SevenNet-l3i5+D3(BJ) (machine-learned potential) gives ScBi3Sb2Te9 (space group P3m1) (-0.5% uniaxial strain along [11-20]) a mean atomic volume of 32 Å3/atom.
PBEsol gives CsRbIrCl4Br2 (space group I-4m2) (+1.2% biaxial strain in the (001) plane) a mean atomic volume of 29 Å3/atom.
MACE-MPA-0 (machine-learned potential) predicts that Ti2AlO (space group P63/mmc) has a mean atomic volume of 13 Å3/atom.
PBEsol predicts that Al4CO4 (aluminum tetraoxycarbide) (space group Cmc2_1) (+1% biaxial strain in the (001) plane) has a mean atomic volume of 13 Å3/atom. Experiment gives unstrained Al4CO4 (Cmc21) a volume of 12.46 Å³/atom (diffraction).